First-principles data

[r2SCAN] NbCrB (Pnma): volume = 11.4 Å^3/atom
[r2SCAN] Sc3Zr3In2 (Pmmm): indium electric field gradient (Vzz) = 1.52 ×10²¹ V/m², asymmetry parameter η of the In EFG tensor = 0.52, In quadrupolar coupling constant CQ (absolute value) = 28.4 MHz, highest zero-field quadrupole resonance frequency of the In nuclei = 4.63 MHz
[r2SCAN] NaHfO(AsO4) (C2/c): volume = 13.4 Å^3/atom
[r²SCAN+rVV10] C4H3Br3N2 (P-1): volume = 15.3 Å^3/atom; vs observed: volume = 15.91 Å³/atom (173 K, diffraction)
[r2SCAN] NiIr3 (Cmmm): magnetic Curie temperature = 447 K, mean-field estimate of the ordering temperature = 578 K, Weiss temperature θW = 529 K, magnon bandwidth = 689 meV
[r2SCAN] Pd2PtAu9 (P4/mmm): ε1 at 633 nm = -6.8, optical dielectric constant (imaginary part, 633 nm) = 14
[HSE06] LiAc2FeO6 (Fm-3m): maximum absolute site-projected moment within Fe spheres = 2.68 Bohr magnetons
[r2SCAN] Mg2AlVO6 (R3): basal-plane hole effective mass = 1.8 m_e, effective hole mass along the crystallographic c axis = 6.5 m_e